Within r²SCAN, IrPdCuGa(110) surface (space group F-43m) (thickness t = 10.6 Å) is found to have a vacuum work function of 4.94 eV.

Nb₂Ru(10-10) surface (space group P-3m1) (thickness t = 7.8 Å) was studied in DFT-LDA, where its vacuum work function equals 4.25 eV.

A (11-20) film of KZrTe2 (about 8 Å thick (on the ordered crystal's own axes)) was studied in BEEF-vdW, where its vacuum work function equals 3.63 eV.

Within r²SCAN, RhAl₂(10-10) surface (space group P-62m) (thickness t = 18.4 Å) is found to have a vacuum work function of 4.64 eV.

Within GGA-PBEsol, Ba₈La(100) surface (space group I4/mmm) (thickness t = 6.3 Å) is found to have a vacuum work function of 2.52 eV.

B11 TiAu(100) surface (thickness t = 8.3 Å) was studied in r²SCAN, where its vacuum work function equals 3.72 eV.

A slab cut parallel to the (11-20) plane of RuB (ca. 7 Å thick, outermost ruthenium exchanged for iron) was studied in GGA-PBEsol, where its vacuum work function equals 4.24 eV.

Within EV93, the (001) surface of LaFeF6 (space group Fm-3m) (12.8 Å film) (remark: doubtful) is found to have a vacuum work function of 5.95 eV.

Within GGA-PBEsol, RbK₂SnSb₃(010) surface (space group Cm) (thickness t = 6.5 Å) is found to have a vacuum work function of 3.04 eV.

Within HSE, LaZnGa₃(001) surface (space group P2₁/m) (thickness t = 5.7 Å) (remark: doubtful) is found to have a vacuum work function of 3.63 eV.

Within BEEF-vdW, Ta₃Nb₂VC₆(010) surface (space group C2/m) (thickness t = 4.7 Å) is found to have a vacuum work function of 4.35 eV.

Within SG4, HfNiGe(100) surface (space group Pnma) (thickness t = 6.4 Å) is found to have a vacuum work function of 4.44 eV.

Within DFT-LDA, Y₂C electride(11-20) surface (space group R-3m) (thickness t = 5.3 Å) is found to have a vacuum work function of 3.13 eV. In experiments on Y2C (R-3m), the work function is 2.9 eV (polycrystal, photoelectron spectroscopy).

Within r²SCAN, La₃NTeSe(010) surface (space group P2₁/m) (thickness t = 4.2 Å) is found to have a vacuum work function of 2.28 eV.

La₆Co₂Ni(10-10) surface (space group P-31m) (thickness t = 11.9 Å) was studied in r²SCAN, where its vacuum work function equals 2.84 eV.

Within GGA-PBEsol, a (110) film of NbO (about 10 Å thick) is found to have a vacuum work function of 3.17 eV.

The (100) surface of La2Rh2Au (space group P4/mbm) (3.7 Å film) was studied in r²SCAN, where its vacuum work function equals 2.69 eV.

A (001) film of Y2Pt6Al (about 12 Å thick (on the ordered crystal's own axes)) was studied in AM05, where its vacuum work function equals 4.50 eV.

Sc₄PtCu₂Ga(10-10) surface (space group R-3m) (thickness t = 4.0 Å) was studied in HSE, where its vacuum work function equals 3.26 eV.

Within r²SCAN, Mg₂InBi(100) surface (space group Pmmn) (thickness t = 10.6 Å) (remark: doubtful: the cells may differ in a second way, such as a distortion that only some of them made, so their differences needn't come from the stated change) is found to have a vacuum work function of 3.67 eV.

The (100) surface of NpPd2Ge2 (space group I4/mmm) (8.2 Å film) was studied in HSE, where its vacuum work function equals 3.98 eV.

The (100) surface of ZrPt7Ge2 (space group I4/mmm) (8.0 Å film) was studied in HSE, where its vacuum work function equals 4.82 eV.

Within HSE, Pd₂NiGe₄(11-20) surface (space group R-3m) (thickness t = 9.6 Å) is found to have a vacuum work function of 4.69 eV.

Within HISS, a (11-20) film of CaLa2Ir (about 8 Å thick (on the ordered crystal's own axes), with Sr for the outermost Ca) is found to have a vacuum work function of 2.79 eV.